Computed values

Task: estimate the DFT (PBE) result for Sn on the In site (Sn$_\text{In}$) in indium manganese iron oxide (In$_2$MnFeO$_6$) (space group No. 187) (25% Sn substitution) (remark: not the ground state).
Answer: cell parameter a 3.397 Å, lattice constant c 12.25 Å, avg. dopant–NN distance (6 neighbors) 2.199 Å and atomic volume change ΔΩ/Ω$_0$ 1.017 %

Task: estimate the DFT (PBEsol) result for Al$_4$Sb$_3$Bi (space group No. 25) (remark: doubtful).
Answer: effective mass of electrons 0.14 m0

Task: estimate the DFT (PBE) result for the (11$\bar{2}$0) face of Sr$_2$NF (strontium nitride fluoride) (space group No. 166) (film 3.8 angstroms in thickness).
Answer: E$_{surf}$ 0.67 J m-2

Q: What does PET-OMat-S (machine-learned potential) give for a neutral vacancy on the S sublattice (V$_\text{S}$) (next to 3 Hf) in HfSnS$_2$Se$_2$ (space group No. 156) (24-atom supercell, referenced to the pure elements) (remark: doubtful: it includes the strain energy of another functional's geometry)?
A: The defect formation energy is 3.65 eV.

Task: estimate the PW91 result for the (11$\bar{2}$0) face of calcium cadmium arsenide (CaCd$_2$As$_2$) (space group No. 164) (film 4.5 angstroms in thickness).
Answer: VBM depth below vacuum 4.75 eV

Task: estimate the DFT (PBE) result for the face-centered cubic elemental rhodium (110) surface (film 8.0 angstroms in thickness).
Answer: DOS within ~0.2 eV of E$_F$ 1.606 states/eV per atom

Q: What does DFT (PBE) give for the (11-20) surface of GaAl2P3 (space group P3m1) (9.7 Å film)?
A: The VBM depth below vacuum is 5.58 eV.

When Nd2NiO4 (P42/ncm) is measured, the ordered moment is 3.2 μB (for Nd, at 1.5 K, by neutron diffraction, on a polycrystal).
Q: What does DFT (r2SCAN) give for neodymium nickel oxide (Nd$_2$NiO$_4$) (space group No. 139)?
A: The DOS within ~0.4 eV of E$_F$ is 0.897 states/eV per atom, the spin polarization near E$_F$ is 79.80 % and the maximum atom-resolved spin moment is 2.560 μB.

Q: What does PET-MAD-S 1.6 (machine-learned potential) give for Al$_3$Ga$_3$As$_4$P$_2$ (space group No. 8)?
A: The volume is 22.0 Å^3/atom.

Task: estimate the DFT (PBEsol) result for MnFeAl2 (space group P4/mmm).
Answer: cell parameter a 2.860 Å, lattice constant c 5.931 Å, D$_{calc}$ 5.640 g cm⁻³, average nearest-neighbor distance ⟨d$_{NN}$⟩ 2.478 Å and minimum distance between any two atoms 2.446 Å

Q: What does DFT (PBE) give for the C49 titanium disilicide (001) surface (space group No. 63) (film 5.4 angstroms in thickness) (remark: doubtful)?
A: The DOS within ~0.2 eV of E$_F$ is 0.475 states/eV per atom.

Task: estimate the DFT (PBEsol) result for Mn on the Fe site (Mn$_\text{Fe}$) (site 4 of 6) in intermetallic Fe$_9$CoPt$_2$ (space group No. 10) (5.56% Mn substitution).
Answer: cell parameter a 5.028 Å, unit-cell parameter b 4.059 Å, lattice constant c 7.120 Å, avg. dopant–NN distance (14 neighbors) 2.707 Å and atomic volume change ΔΩ/Ω$_0$ 0.380 %

Q: What does DFT (PBE) give for Ti on the Hf site (Ti$_\text{Hf}$) in Cu3Au-type HfRh$_3$ (site fraction 1/8)?
A: The DOS within ~0.4 eV of E$_F$ is 0.908 states/eV per atom.

Task: estimate the PBE+D2 result for the delta-Al$_3$Ni$_2$ (0001) surface (film 4.9 angstroms in thickness).
Answer: calculated band gap E$_g$ 0.00 eV

Task: estimate the DFT (r2SCAN) result for In$_4$ScAlAs$_4$N$_2$ (space group No. 156).
Answer: DOS within ~0.4 eV of E$_F$ 0.077 states/eV per atom and alloy formation enthalpy from the P3m1 parent compounds In$_4$ScAlN$_6$ and In$_4$ScAlAs$_6$ 180.2 meV per atom

Task: estimate the DFT (LDA) result for a neutral vacancy on the Ge sublattice (V$_\text{Ge}$) in Mg$_2$GeSiO$_6$ (space group No. 146) (40 atoms per supercell).
Answer: total spin moment m$_s$ of the cell 3.999 μB and maximum atom-resolved spin moment 0.452 μB